{"formula": "orthorhombic La3Mo2N3O4", "sg": "Immm", "xc": "PET-OMAD-S (machine-learned potential)", "volume per atom [Å^3/atom]": 13.5}
{"formula": "alpha-CsCl", "case": "-1.5% (111) biaxial strain", "xc": "PBEsol", "volume per atom [Å^3/atom]": 33.2, "lab value": "unstrained CsCl (Pm-3m): volume = 35.04 Å³/atom (diffraction)"}
{"formula": "rhombohedral Li4CaMgSi2", "sg": "R3m", "xc": "PET-OMat-S (machine-learned potential)", "volume per atom [Å^3/atom]": 18.9}
{"formula": "ZnAl2GeN4", "sg": "Pm", "xc": "PBEsol", "volume per atom [Å^3/atom]": 10.9}
{"formula": "tetragonal ordered PbHf0.5Ti0.5O3", "sg": "P4mm", "xc": "SevenNet-0 (machine-learned potential)", "volume per atom [Å^3/atom]": 13.9}
{"formula": "monoclinic Ti2SnMoS8", "sg": "C2/m", "xc": "GFN1-xTB (tight binding)", "volume per atom [Å^3/atom]": 18.8}
{"formula": "rhombohedral ordered NiGe0.25Si0.75", "sg": "R3", "xc": "SevenNet-l3i5 (machine-learned potential)", "volume per atom [Å^3/atom]": 11.9}
{"formula": "TaZr2NbSi4", "sg": "Pmmm", "xc": "PBE", "volume per atom [Å^3/atom]": 17.0}
{"formula": "tetragonal YPbPS", "sg": "P4/mmm", "case": "+1.2% (001) biaxial strain", "xc": "PBE", "volume per atom [Å^3/atom]": 25.1}
{"formula": "rhombohedral ordered Mg0.5Zn0.5O", "sg": "R3m", "case": "-1% (10-10) biaxial strain", "xc": "PBE", "volume per atom [Å^3/atom]": 12.2}
{"formula": "rock-salt LaN", "xc": "RPBE", "volume per atom [Å^3/atom]": 19.1, "lab value": "volume = 18.62 Å³/atom (diffraction)"}
{"formula": "rhombohedral Cd5Be2S7", "sg": "R3m", "xc": "PBEsol", "volume per atom [Å^3/atom]": 21.6}
{"formula": "tetragonal CsPbBr3", "sg": "I4/mcm", "xc": "LDA", "volume per atom [Å^3/atom]": 37.1, "lab value": "CsPbBr3 (Pnma): volume = 39.83 Å³/atom (diffraction)"}
{"formula": "hexagonal AlCu", "sg": "P63/mmc", "xc": "PBE", "volume per atom [Å^3/atom]": 15.6, "lab value": "AlCu (C2/m): volume = 14.03 Å³/atom (diffraction)"}
{"formula": "hexagonal CrMoN2", "sg": "P63/mmc", "xc": "PBE", "remark": "doubtful", "volume per atom [Å^3/atom]": 9.2}
{"formula": "tetragonal Co2Ni3Si10", "sg": "I4/mmm", "xc": "MACE-MPA-0 (machine-learned potential)", "volume per atom [Å^3/atom]": 13.2}
{"formula": "paraelectric LiNbO3", "xc": "SevenNet-0 (machine-learned potential)", "volume per atom [Å^3/atom]": 11.2, "lab value": "volume = 10.29 Å³/atom (diffraction)"}
{"formula": "trigonal ordered Al0.5In0.5CuO2", "sg": "P-3m1", "xc": "PBE", "volume per atom [Å^3/atom]": 12.2}
{"formula": "tetragonal Hg2HfSe4", "sg": "I-4", "xc": "PET-OMAD-S (machine-learned potential)", "volume per atom [Å^3/atom]": 28.0}
{"formula": "tetragonal VNi2", "sg": "I4/mmm", "xc": "PBE", "volume per atom [Å^3/atom]": 11.6, "lab value": "VNi2 (Immm): volume = 11.57 Å³/atom (diffraction)"}
{"formula": "Pb2TiSnO6", "sg": "I4mm", "xc": "PBEsol", "volume per atom [Å^3/atom]": 12.9}
{"formula": "tetragonal LiAu", "sg": "I41/amd", "xc": "PET-OMat-S (machine-learned potential)", "volume per atom [Å^3/atom]": 16.5}
{"formula": "tetragonal CoNiSi4", "sg": "P4/mmm", "case": "-0.75% strain applied along the [100] axis", "xc": "GFN1-xTB (tight binding)", "volume per atom [Å^3/atom]": 14.1}
{"formula": "orthorhombic AlWNb", "sg": "Imm2", "case": "at a pressure of 16 GPa", "xc": "PBE", "volume per atom [Å^3/atom]": 15.5}